How well do first-principles methods describe NaSbF6 (Fm-3m)?

### Lattice constant a
| source | value | notes |
|---|---|---|
| PBEsol | 8.416 Å | calculated |
| r²SCAN | 8.274 Å | calculated |
| lab | 8.184 Å | NaSbF6 type, cubic |
| lab | 8.201 Å | cubic, single crystal |
| lab | 8.203 Å | - |

### Volume
| source | value | notes |
|---|---|---|
| TPSS | 18.89 Å³/atom | calculated |
| PBE | 19.26 Å³/atom | calculated |
| WC | 18.94 Å³/atom | calculated |
| the RPA on the volume (on PBEsol's orbitals) | 17.99 Å³/atom | calculated |
| HSE06 | 18.49 Å³/atom | calculated |
| r2SCAN+rVV10 | 17.62 Å³/atom | calculated |
| r²SCAN | 17.97 Å³/atom | calculated |
| PBEsol | 18.4 Å³/atom | calculated |
| AFQMC on the volume (with the RPA's size correction) | 17.72 Å³/atom | calculated |
| AM05 | 18.68 Å³/atom | calculated |
| MACE-MPA-0 (machine-learned potential) | 20.09 Å³/atom | calculated |
| PET-OMat-S (machine-learned potential) | 18.98 Å³/atom | calculated |
| LDA | 17.32 Å³/atom | calculated |
| r2SCAN+SOC | 17.64 Å³/atom | calculated |
| lab | 17.13 Å³/atom | diffraction |

### Formation energy
| source | value | notes |
|---|---|---|
| HSE06 | -2.625 eV/atom | calculated |
| PBE | -2.501 eV/atom | calculated |
| LDA | -2.466 eV/atom | calculated |
| PBEsol | -2.543 eV/atom | calculated |
| r2SCAN+rVV10 | -2.737 eV/atom | calculated |
| SevenNet-0 (machine-learned potential) | -2.504 eV/atom | calculated |
| r²SCAN | -2.723 eV/atom | calculated |
| lab | -2060 kJ/mol, or -2.669 eV/atom | formation enthalpy, 298 K |